Simulation summary

KLaVO4 [Pbcm] was studied in PBE+U, where its maximum site-projected spin moment equals 0.990 Bohr magnetons.
Within r2SCAN, Ba2NiB2O6 [C2/m] is found to have a maximum site-projected spin moment of 1.730 Bohr magnetons.
NaScMnO4 [Imma] was studied in r2SCAN, where its maximum site-projected spin moment equals 2.950 Bohr magnetons.
FeAlF5 [Immm] (+2.25% uniaxial strain along [010], other dimensions held) was studied in PBEsol, where its maximum site-projected spin moment equals 3.561 Bohr magnetons, its E_strained − E_unstrained equals 2.139 meV atom⁻¹ and its uniaxial stress σ (positive in tension) equals 3.299 GPa.
MnCl2 [P-3m1] (on the lattice of NiCl2) was studied in MS2, where its maximum site-projected spin moment equals 4.467 Bohr magnetons.
Within PBEsol, Na4RuIrO6 [C2] is found to have a maximum site-projected spin moment of 1.499 Bohr magnetons.
Within PBE+U, La2FeAlO6 [R-3] (+1.6% biaxial strain in the (0001) plane) is found to have a maximum site-projected spin moment of 4.188 Bohr magnetons.
Within PBE+U, NaIn2CrF6 [Fm-3m] is found to have a maximum site-projected spin moment of 2.910 Bohr magnetons.
MnBi2Se4 [C2/m] (-1.5% biaxial strain in the (001) plane) was studied in LDA+U, where its maximum site-projected spin moment equals 4.422 Bohr magnetons. Experiment gives unstrained MnBi2Se4 (C2/m) an ordered moment of 3.45 μB (single crystal, for Mn, 4.2 K, single-crystal neutron diffraction).
Within PBE0@PBE, MoOS [F-43m] is found to have a maximum site-projected spin moment of 1.701 Bohr magnetons.
Within r2SCAN, Li5Fe2V5O12 [C2] is found to have a maximum site-projected spin moment of 3.810 Bohr magnetons.
ordered Sr0.5Ca0.5Cr2O4 [Immm] was studied in r2SCAN, where its maximum site-projected spin moment equals 2.890 Bohr magnetons.